| Formula | Space group | Case | Method | Remark | Result | expt. |
|---|---|---|---|---|---|---|
| SrCuGe (11-20) | P-6m2 | 6.2 Å thick film | HSE06 | doubtful | E_vac − EF 3.00 eV | - |
| SrTe (10-10) | P63/mmc | 4.0 Å thick film | HSE06 | - | computed direct band gap 2.503 eV | bulk SrTe (Fm-3m): smallest direct gap = 3.6 eV (optical spectroscopy) |
| CdHgSSe | Cm | neutral Se vacancy (next to 3 Cd and 1 Hg), 32-atom cell | HISS+SOC | - | computed largest spacing between adjacent energy levels near the Fermi level 1.682 eV; computed E_gap (HOMO-LUMO) 1.682 eV | - |
| YZr2Ni9 | P4/mmm | - | r2SCAN | - | lattice parameter along the a axis 3.748 angstrom; cell length c 11.25 angstrom | - |
| Ca2Ti3PbO10 | P-1 | - | LDA+U | - | reciprocal of the direction-averaged inverse hole effective mass 4.445 mₑ | - |
| Cu3AsS4 | Pmn21 | W substitutional on As, sublattice concentration 1/4 | LDA | doubtful: it includes the strain energy of another functional's geometry | ΔE_sub -0.95 eV | - |
| Cu5In (100) | Cmmm | 5.7 Å thick film | HSE06 | doubtful: it includes the strain energy of another functional's geometry | E_surf 1.19 J/m^2 | - |
| La4Te2SeS | P2/m | - | PBEsol | - | V/N 29.1 A^3/atom | - |
| Y5Ir4In (110) | P4/mmm | 7.1 Å thick film | N12 | - | E_vac − EF 3.24 eV | - |
| HgZn3Te4 | Pmn21 | Bi substitutional on Te (site 1 of 3), sublattice concentration 1/16 | PBEsol | - | computed largest spacing between adjacent energy levels near the Fermi level 0.517 eV; computed E_gap (HOMO-LUMO) 0.000 eV | - |
| rocksalt ScAs (001) | Fm-3m | 13.5 Å thick film | SevenNet-l3i5 (machine-learned potential) | - | E_surf 0.61 J/m^2 | - |
| MnV3Cr3Ru | Pmmm | - | PBEsol | - | DOS near EF (about ±0.4 eV) 0.768 states/eV per atom; Hill-averaged shear modulus GH 122.3 GPa; Young's modulus E in the Hill approximation 318.0 GPa; maximum zone-centre vibrational frequency of the computational cell 332.9 cm-1; isotropic Poisson ratio (VRH) 0.300; polycrystalline longitudinal sound velocity 7.273 km/s | - |
| FePd3Au | C2/c | (001) surface, 4.5 Å film | PBEsol | - | E_vac − EF 5.18 eV | - |
| V2In (100) | I4/mmm | 7.9 Å thick film | HSE12s | doubtful: it includes the strain energy of another functional's geometry | E_surf 2.11 J/m^2 | - |
| cinnabar-type CdTe | - | Ru substitutional on Cd, sublattice concentration 1/12 | HSE06 | - | computed largest spacing between adjacent energy levels near the Fermi level 0.585 eV; computed E_gap (HOMO-LUMO) 0.585 eV; total spin magnetic moment of the cell 2 μB; maximum spin magnetic moment on a single atom 1.641 μB | undoped CdTe (F-43m): band gap = 1.4 eV (298 K, direct) |
| HfZrRuRh (110) | F-43m | 6.9 Å thick film | HISS+SOC | - | E_vac − EF 4.31 eV | - |
| Hf3TiSe4Te4 | P3m1 | neutral Ti antisite on the Te site (site 2 of 4), vs. pure elements, 36 atoms/cell | r2SCAN+D3(BJ) | - | defect formation enthalpy ΔHf 3.32 eV | - |
| HfCoSi3 | Cmmm | - | PET-OMat-S (machine-learned potential) | - | B0 151 GPa | - |
| CsCl2 | I4/mmm | neutral interstitial H atom, simulation box of 30 atoms | B1WC | doubtful: differences from other cells or methods may come from unequal k-meshes, smearings or other settings | maximum spin magnetic moment on a single atom 0.373 μB | - |
| MgY3O | C2/m | B substitutional on O, sublattice concentration 1/7 | PBEsol | - | DOS near EF (about ±0.4 eV) 0.844 states/eV per atom | - |
| W2Ru5Co | Amm2 | Ta substituting for W (site 1 of 2), 1 in 8 | PBEsol | - | DOS near EF (about ±0.4 eV) 0.972 states/eV per atom | - |
| Cs5AuBr4 (100) | I4/mmm | 10.2 Å thick film | HSE06 | - | E_surf 0.16 J/m^2 | - |
| TaSn2SSe5 | Cm | free-standing 2D crystal, number of layers: 1 | r2SCAN+D3(BJ) | - | mean nearest-neighbor separation 2.592 angstrom; thickness between the outermost atoms 3.426 angstrom; lattice parameter along the a axis 3.700 angstrom; lattice parameter b 19.99 angstrom | - |
| ZrMoN2 | P-6m2 | neutral interstitial Mo, vs. pure elements, 32 atoms/cell | r2SCAN+SOC | - | defect formation enthalpy ΔHf 4.13 eV | - |